Computed values

[r²SCAN] Al2 Ga1 V3 Zn6 in C2/m, (001) in-plane biaxial strain of -1.5%: frequency of the lowest Γ-point optical mode (negative values denote imaginary frequencies) = 124.2 cm-1
[BLYP] K4Pd2S5O in Cm: hole effective mass (harmonic mean over directions) = 1.666 m₀
[vdW-DF] Cl4 S1 Se3 Y4 in Fmm2, +1.5% [100]/[001] shear strain: energy difference ΔE with respect to the unstrained lattice = 0.114 meV atom⁻¹, shear component of the stress tensor = 0.081 GPa
[r²SCAN+SOC] L10 FePt in P4/mmm, +1% uniaxial strain along [100]: density of electronic states g(E) within roughly 0.2 eV on either side of the Fermi level = 0.633 states/eV per atom, largest atomic spin magnetic moment = 3.257 μ_B, maximum on-site orbital magnetic moment (absolute value) = 0.059 μ_B; vs observed: FePt (P4/mmm): ordered moment = 2.8 μB (for Fe, by neutron diffraction, on a bulk sample)
[LDA] MgPt2In in I4/mmm, -1.5% biaxial strain in the (001) plane: density of electronic states g(E) within roughly 0.2 eV on either side of the Fermi level = 0.209 states/eV per atom, average electron speed at the Fermi level = 11.46 10⁵ m/s, energy difference ΔE with respect to the unstrained lattice = 5.440 meV atom⁻¹, ⟨σ_∥⟩ (tension positive) = -3.912 GPa
[PBEsol] Ag2 Cu1 O1 in C2/m: average volume per atom = 13.3 Å³ per atom
[HSE06] open-framework Si (Si24): a = 3.829 angstrom, unit-cell edge length b = 10.69 angstrom, c = 12.69 angstrom, ρ = 2.155 g/cm^3, ⟨d_NN⟩ = 2.340 angstrom, shortest Si nearest-neighbour distance = 2.335 angstrom; vs observed: a = 3.818, b = 10.692, c = 12.637 Å (powder X-ray diffraction, on the paper's own axes), density = 2.163 g/cm³ (Si24)
[PBEsol] L12 Ni₃Ge, +0.8% uniaxial deformation along [111]: computed VBM–CBM gap = 0.00 eV